Simulation summary

Task: estimate the HSE result for ZnInGaO4 (R3m).
Answer: formation enthalpy -1.7 eV/atom

Q: What does r²SCAN give for Hf3Ru4In (No. 166)?
A: The formation enthalpy is -0.7 eV/atom.

Q: What does r²SCAN+rVV10 give for ordered W0.25Mo0.75Se2 (No. 187)?
A: The formation enthalpy is -0.7 eV/atom.

Q: What does r²SCAN+rVV10 give for Cr3TeI7 (No. 156)?
A: The formation enthalpy is -0.6 eV/atom.

Task: estimate the r²SCAN result for SmRhIn (No. 189).
Answer: formation enthalpy -0.8 eV/atom

Task: estimate the r²SCAN+rVV10 result for AgSbSe3 (No. 62).
Answer: formation enthalpy -0.1 eV/atom

Task: estimate the r²SCAN result for GdNiAl4 (Cmcm).
Answer: formation enthalpy -0.6 eV/atom

Task: estimate the r²SCAN result for W3Mn3B4 (No. 38).
Answer: formation enthalpy -0.4 eV/atom

Q: What does r²SCAN give for YCuGa (No. 62)?
A: The formation enthalpy is -0.6 eV/atom.

Q: What does r²SCAN give for YPd5Te (No. 123)?
A: The formation enthalpy is -0.6 eV/atom.

Task: estimate the HSEsol result for Ag8GaAl7Te16 (I-4).
Answer: formation enthalpy -0.5 eV/atom

Q: What does HSE give for orthorhombic LaTaO4?
A: The formation enthalpy is -3.4 eV/atom.

Task: estimate the HSE result for Li16Fe8AlB7O32 (No. 5).
Answer: formation enthalpy -2.2 eV/atom

Task: estimate the r²SCANh result for Ba8Sr7MgTi16O48 (No. 139).
Answer: formation enthalpy -3.4 eV/atom

Task: estimate the GGA-PBEsol result for Zr5RuSb2 (No. 60).
Answer: formation enthalpy -0.6 eV/atom

Q: What does HSEsol give for ordered In0.875Ga0.125AsS4 (No. 82)?
A: The formation enthalpy is -0.3 eV/atom.

Q: What does HSE06+D3 give for wurtzite InP (P63mc)?
A: The formation enthalpy is -0.3 eV/atom.
In experiments on InP (F-43m), the formation enthalpy is -75 kJ/mol (298 K, thermochemical tables).

Q: What does r²SCAN give for A15 Mo3Al (Pm-3n)?
A: The formation enthalpy is -0.3 eV/atom.

Task: estimate the r²SCAN result for Sc8C4N (No. 12).
Answer: formation enthalpy -0.8 eV/atom

Q: What does r²SCAN give for V2C (P-3m1)?
A: The formation enthalpy is -0.6 eV/atom.
When V2C (phase not stated) is measured, the formation enthalpy is -146 kJ/mol (298 K).

Q: What does r²SCAN give for Ni9InSb2 (No. 63)?
A: The formation enthalpy is -0.1 eV/atom.

Q: What does r²SCAN+rVV10 give for Li2Mg3Si2 (R-3m)?
A: The formation enthalpy is -0.2 eV/atom.

Q: What does r²SCAN give for Zr4CuC2N (No. 166)?
A: The formation enthalpy is -1.0 eV/atom.

Task: estimate the r²SCAN result for LuCoC2 (No. 38).
Answer: formation enthalpy -0.4 eV/atom

Q: What does r²SCAN+rVV10 give for Ba6In5N (No. 167)?
A: The formation enthalpy is -0.6 eV/atom.

Task: estimate the r²SCAN+rVV10 result for Ba2Ag5Zn5 (No. 38).
Answer: formation enthalpy -0.2 eV/atom

Q: What does r²SCAN+rVV10 give for Y2GaS (No. 63)?
A: The formation enthalpy is -1.6 eV/atom.

Q: What does r²SCAN give for Mn12Fe17 (No. 217)?
A: The formation enthalpy is 0.2 eV/atom.

Task: estimate the r²SCAN result for ScTaO4 (No. 65).
Answer: formation enthalpy -3.4 eV/atom

Q: What does BEEF-vdW give for Tb2MgPd2 (P4/mbm)?
A: The formation enthalpy is -0.8 eV/atom.

Q: What does r²SCAN give for TbHfN2 (No. 166)?
A: The formation enthalpy is -2.0 eV/atom.

Task: estimate the r²SCAN result for MgRh6Si3Sb (No. 187).
Answer: formation enthalpy -0.7 eV/atom